Computed values

compound & symmetry & case & observed & theory & remark & result \\
\hline
ordered CaW0.5Mo0.5O4 & C2 & nitrogen substituting for oxygen (site 1 of 4), 12.5% N & - & DFT-PBEsol & - & net spin moment of the cell 1 μB; largest spin moment on one atom 0.247 μB \\
orthorhombic magnesium silicon nitride & Pna21 & - & - & PBE+D3(BJ) & doubtful: it includes the strain energy of another functional's geometry & energy of formation -1.25 eV/atom \\
Sc3In2GaN6 (100) & C2/m & 14.5 Å film & - & hybrid DFT (HSE06) & doubtful: the step to a band edge, which was taken from another method's bands, may not hold here & electron affinity 3.90 eV \\
SnGe & P63/mmc & (10-10) surface, 10.7 Å film & - & DFT (r2SCAN) & doubtful: it includes the strain energy of another functional's geometry & surface energy 0.50 J/m2 \\
B20 cobalt monosilicide & - & tin substituting for silicon, 1 in 16 & - & MACE-MPA-0 (machine-learned potential) & - & substitution energy 2.46 eV \\
ordered AlP0.5As0.5 & R3m & - & - & SevenNet-0 (machine-learned potential) & without LO-TO splitting & top optical phonon 389 cm-1 \\
ZnSiN2 & P3m1 & - & - & HSE06+D3(BJ) & - & calculated band gap 1.89 eV \\
calcium magnesium silicide (CaMgSi) & Pnma & - & - & DFT (LDA) & doubtful: it includes the strain energy of another functional's geometry & energy of formation -0.50 eV/atom \\
2H-aluminum phosphide & - & tin substituting for aluminum, 1 in 18 & undoped AlP (zinc blende, F-43m): band gap = 2.43 eV (298 K) & SCAN & - & calculated widest gap near the Fermi level 1.778 eV; calculated gap between filled and empty levels 0.000 eV \\
NbTi3Si4 & Pmmm & under +1% of biaxial strain in the (001) plane (on the ordered crystal's own axes) & - & DFT-PBE & - & density of states within about 0.4 eV of the Fermi level 0.602 states/eV per atom \\
wurtzite GaAs & P63mc & (10-10) surface, 13.8 Å film & GaAs (F-43m): surface energy = 0.76 J/m² ((110) face, fracture surface energy) & PBE+D3(BJ) & doubtful: it includes the strain energy of another functional's geometry & surface energy 0.71 J/m2 \\
CdTe & - & (110) film, about 9 Å thick, with Se for the outermost Te & - & HSE06@PBE & - & ionization energy 5.92 eV \\
Ge2N2O & Imm2 & - & Ge2N2O (Cmc21): volume = 13.68 Å³/atom (diffraction) & DFT-PBE & - & volume 14.2 Å³/atom \\
hafnium oxide (HfO2) & Pca21 & (100)-oriented surface, 5.3 Å film & - & DFT-PBE & - & mean distance to the nearest neighbour 1.999 Å; distance between the film's outermost nuclei 4.550 Å; shortest distance between two atoms 1.982 Å \\
sulfur (S) & Pm-3m & - & - & DFT-PBEsol & - & density of states within about 0.2 eV of the Fermi level 0.445 states/eV per atom; mean Fermi velocity 15.06 10⁵ m/s \\
ordered Mg0.5Zn0.5O & P3m1 & nitrogen substituting for oxygen (next to 1 Mg and 3 Zn), 2.78% N & Mg0.5Zn0.5O (alloy): band gap = 4.5 eV (film) & DFT-PBEsol & - & calculated widest gap near the Fermi level 1.311 eV; calculated gap between filled and empty levels 0.000 eV \\
TiTa3Al2C2 & P3m1 & nitrogen substituting for carbon (next to 6 Ta), 1 in 8 & - & DFT (r2SCAN) & - & density of states within about 0.4 eV of the Fermi level 0.333 states/eV per atom \\
SnPtSe4 & P-3m1 & neutral Sn-on-Se antisite (next to 3 Sn), 24-atom cell & - & optB88-vdW & - & density of states within about 0.4 eV of the Fermi level 0.292 states/eV per atom \\
zinc-blende BeS & F-43m & - & - & PET-OMAD-S (machine-learned potential) & - & highest zone-centre vibration of the computed cell 645.1 cm⁻¹ \\
cubic BaCl2 & Fm-3m & neutral Cu interstitial, 24-atom cell & - & PBE+D3(BJ) & - & net spin moment of the cell 1 μB; largest spin moment on one atom 0.803 μB \\
HfSSe & P2/m & free-standing 2D crystal, 4 layers & - & PBE+D3(BJ) & - & ionization energy 5.70 eV \\
Ge2BiSbSe5 & Cm & - & - & SevenNet-0 (machine-learned potential) & - & energy of formation -0.26 eV/atom \\
ordered CoSi0.25Ge0.75 & R3 & - & - & DFT-PBE & doubtful & shear modulus (Hill average) 83.77 GPa; Young's modulus (Hill average) 215.4 GPa; Poisson's ratio (Hill average) 0.286; longitudinal speed of sound in a polycrystal 5.801 km/s; transverse speed of sound in a polycrystal 3.178 km/s; elastic Debye temperature 460.1 K \\
In4AsN3 & P-43m & - & - & DFT (LDA) & - & energy of formation -0.02 eV/atom \\
Y4As2S3 & P-6m2 & lanthanum substituting for yttrium (10-fold site), 1 in 12 & - & DFT-PBEsol & - & substitution energy 0.01 eV \\
rock-salt germanium telluride (100) & Fm-3m & 6.0 Å film & GeTe (R3m): electron affinity = 4.2 eV (2e+20 carriers per cm³, from Al-Al2O3-GeTe junction, tunnelling) & DFT (LDA) & - & electron affinity 3.62 eV \\
ordered Cd0.5Hg0.5S0.5Se0.5 & P3m1 & neutral cadmium monovacancy, 36-atom cell, from the pure elements & - & DFT-PBEsol & doubtful: it includes the strain energy of another functional's geometry & defect formation energy 2.60 eV \\
ordered CdS0.5Se0.25Te0.25 & R3m & neutral cadmium monovacancy (next to 1 S and 3 Se), 32-atom cell & - & DFT-PBEsol & - & mean outward shift of the defect site's first shell of neighbours -0.201 Å; largest shift of a host atom 0.213 Å \\
Rb3NbO8 & I-42m & - & - & HSE06@PBE & - & calculated widest gap near the Fermi level 5.171 eV; calculated gap between filled and empty levels 5.171 eV \\
Ba2PtAuAs2 & P-6m2 & - & - & DFT (r2SCAN) & - & density of states within about 0.2 eV of the Fermi level 0.299 states/eV per atom \\
GaAlO3 & R32 & - & - & DFT (r2SCAN) & - & energy of formation -2.72 eV/atom \\
silica (SiO2) & P1 & neutral hydrogen interstitial, 24-atom cell & undoped SiO2 (quartz, P3121): band gap = 9.0 eV (approximate) & DFT-PBE & - & calculated widest gap near the Fermi level 4.739 eV; calculated gap between filled and empty levels 4.739 eV \\